Calculated properties

Re$_4$As$_5$S$_4$ (space group F-43m) | r2SCAN+rVV10 | volume per atom 18.6 A^3/atom
WC-type TaC (space group P-6m2), no spin | r²SCAN | volume per atom 11.5 A^3/atom [measured: TaC (Fm-3m): volume = 11.04 Å³/atom (diffraction)]
K$_4$Ge$_2$Si$_3$O$_{12}$ (space group R-3c) | r²SCAN | volume per atom 12.1 A^3/atom
CaZn$_{10}$Al$_2$ (space group Fmmm) | r²SCAN | volume per atom 15.7 A^3/atom
Y$_2$PdGe (space group P2$_1$/m) | r2SCAN+rVV10 | volume per atom 22.8 A^3/atom
Li$_6$CaCl$_8$ (space group Fm-3m) | r2SCAN+rVV10 | volume per atom 18.6 A^3/atom
CdSn$_2$As$_2$ (space group I4$_1$/amd) | r2SCAN+rVV10 | volume per atom 29.6 A^3/atom
Pd$_4$Ag$_3$ (space group Immm) | r²SCAN | volume per atom 15.8 A^3/atom
Sm$_3$GaS$_6$ (space group Pnnm) | r²SCAN | volume per atom 21.4 A^3/atom
312 MAX phase Ti$_3$GeC$_2$ | r²SCAN | volume per atom 12.3 A^3/atom
AgHgSe (space group C2/m) | r²SCAN | volume per atom 25.9 A^3/atom
orthorhombic LaGaO$_3$ (space group Pnma) | HSEsol | volume per atom 11.5 A^3/atom [measured: volume = 11.74 Å³/atom (diffraction)]
Co$_{24}$OS$_{32}$ (space group Cm), no spin | r²SCAN | volume per atom 14.0 A^3/atom
NbGe$_2$ (space group P6$_2$22) | revTPSS | volume per atom 15.8 A^3/atom
CaS$_3$O$_{10}$ (space group P2$_1$/c) | r²SCAN | volume per atom 13.8 A^3/atom
Ta$_2$V$_2$C$_3$ (space group R-3m) | r²SCAN | volume per atom 11.1 A^3/atom
Fe$_5$Sn$_2$B (space group I4/mcm) | r²SCAN | volume per atom 13.7 A^3/atom
Zr$_2$Ge (space group I4/mcm) | LDA | volume per atom 19.0 A^3/atom
In$_2$TeSe$_2$ (space group I4$_1$md) | r²SCAN | volume per atom 35.4 A^3/atom
Fe9Ti3O16 (space group P-1) | r2SCAN+U | volume per atom 11.1 A^3/atom
Sr$_{10}$Bi$_4$O$_3$ (space group I4/mmm) | r²SCAN | volume per atom 29.5 A^3/atom
Zr$_{12}$Nb$_4$C$_{15}$F (space group R3m), no spin | r²SCAN | volume per atom 12.7 A^3/atom
HoY3O6 (space group Ia-3) | r2SCAN+rVV10 | volume per atom 14.8 A^3/atom
LiCu$_3$ (space group I4/mmm) | r²SCAN | volume per atom 11.6 A^3/atom